Computed values

crystal, space group, case, method, remark, result, observed
N₃NbTaTi, Imm2, +3.6% [010]/[100] shear strain, SCAN, -, N(E) within ~0.2 eV of EF 0.407 states/eV per atom, -
CoO₆Sr₂Ti, P4/mmm, -, CHGNet 0.3.0 (machine-learned potential), -, single-crystal elastic constant C11 166.6 GPa; single-crystal elastic constant C12 27.99 GPa; single-crystal elastic constant C13 75.37 GPa; single-crystal elastic constant C33 159.1 GPa; single-crystal elastic constant C44 62.80 GPa, -
AlBNSb, P3m1, -, r²SCAN+rVV10, -, V/N 16.8 Å^3/atom, -
ordered MgPbSe₁.₅Te₀.₅, P3m1, -, LDA, -, theoretical Eg 1.46 eV, -
rock-salt MgSe, Fm-3m, +0.75% uniaxial strain along [110], r2SCAN, -, ε(0) 17.5, -
F₇HSr₃Zn, Amm2, -, PBEsol, -, crystal density 4.308 g/cm^3; average distance from each atom to its closest neighbor 2.280 Å; length of lattice vector a 3.845 Å; unit cell dimension b 8.024 Å; lattice parameter c 11.55 Å; average distance from the Zn site to its 8 nearest neighbors 2.291 Å, -
ordered Zr₀.₅Ti₀.₅V₂Si₆, P2, +0.75% [100]/[010] shear strain, MACE-MPA-0 (machine-learned potential), -, total energy per atom referenced to zero strain 0.279 meV/atom; shearing stress 0.888 GPa, -
ordered SrZr₀.₅Ti₀.₅O₃, I4/m, uniaxial [001] strain of +0.5%, HSE03, -, theoretical Eg 3.92 eV, -
CaO₂Zn, Cmmm, -, revPBE, -, theoretical smallest valence-to-conduction band gap at the same k-point 2.090 eV, -
BrF3, Cmc21, -, WC, -, effective mass of electrons 1.47 m_0, -
ordered Ga₀.₈In₀.₂N, R-3m, "ε_biax = +1% in the (0001) plane, all other strains zero", PBEsol, -, average distance from each atom to its closest neighbor 2.154 Å; smallest first-neighbour distance of nitrogen 2.128 Å; longest N bond length in the first coordination shell 2.281 Å, -
Li₃Pb, Fm-3m, at the lattice parameters of Li₃Ge, revPBE+SOC, -, N(E) within ~0.2 eV of EF 0.258 states/eV per atom; average Fermi velocity 8.503 10⁵ m/s, -
BCr₂LaO₆, R32, +0.75% [1-100]/[0001] shear strain, MACE-MPA-0 (machine-learned potential), -, total energy per atom referenced to zero strain 0.063 meV/atom; shearing stress 0.242 GPa, -
ordered Mg₀.₅Zn₀.₅O, P4/mmm, uniaxial [100] strain of -4.5%, PBEsol, -, lattice parameter c 4.307 Å; crystal density 5.402 g/cm^3; average distance from each atom to its closest neighbor 2.085 Å; smallest first-neighbour distance of magnesium 2.085 Å; longest Mg bond length in the first coordination shell 2.153 Å; strain averaged over the two transverse directions 1.196 %, -
AlB₂N₃, Fmm2, -, rev-vdW-DF2, -, ΔHf -1.01 eV per atom, -
Hf₂MoS₈Sn, -, nanosheet, PBEsol, -, work function Φ 5.86 eV, -
PbS₃Sn, R3m, -, PBE, doubtful: the gap is so narrow that the bands may be inverted, effective mass of electrons 0.55 m_0, -
wurtzite InN, P63mc, -, PBE, -, ΔHf 0.10 eV per atom, formation enthalpy = -4.8 kcal/mol (298 K)
C₂CaK₂O₆, R-3m, (0001) in-plane biaxial strain of -3%, LDA, -, total energy per atom referenced to zero strain 11.63 meV/atom; ⟨σ∥⟩ (tension positive) -4.631 GPa, -
GeHfO₈Si₂, I-4m2, -, LAK, -, V/N 10.1 Å^3/atom, -
O3-type CrNaO₂, -, "[1-100] axis strained by -3%, remaining dimensions unchanged", PBEsol, not the ground state; without LO-TO splitting, ω_max(Γ) 569 cm-1, -
Co₃Mn₅N₂, Pmm2, -, LDA, doubtful, ΔHf -0.21 eV per atom, -
ordered Mg₀.₂₅Zn₀.₇₅Te, Cm, -, MACE-MPA-0 (machine-learned potential), -, V/N 31.1 Å^3/atom, -
La2AlNiO6, P4/mmm, -1% biaxial strain in the (001) plane, r2SCAN, -, theoretical Eg 0.00 eV, -
Ca₂Cl₅Hf₂Sn, Immm, -, PBEsol, -, N(E) within ~0.2 eV of EF 0.321 states/eV per atom, -
Hf₂O₉Pb₃Zr, Cmmm, -, LDA, doubtful, direction-averaged hole mass mh (harmonic mean) 0.506 m_0, -
AlIn₂O₆Sc, R3, at the lattice parameters of ScGa₂AlO₆, WC, -, theoretical Eg 3.44 eV, -
CsCl-type MgPd, -, "[001] axis strained by +3%, remaining dimensions unchanged", EAM (force field), without LO-TO splitting, ω_max(Γ) 269 cm-1, -
MnSSeZn, Cm, -, LDA, -, maximum local spin moment 4.543 Bohr magnetons, -
WO3, P4/nmm, -, MS2, -, V/N 14.0 Å^3/atom, volume = 13.83 Å³/atom (diffraction)
CSi9, I-4, -, SevenNet-l3i5 (machine-learned potential), -, V/N 18.3 Å^3/atom, -
wurtzite AsGa, -, -, r2SCAN, doubtful: it includes the strain energy of another functional's geometry, ΔHf -0.44 eV per atom, AsGa (F-43m): formation enthalpy = -17 kcal/mol (298 K)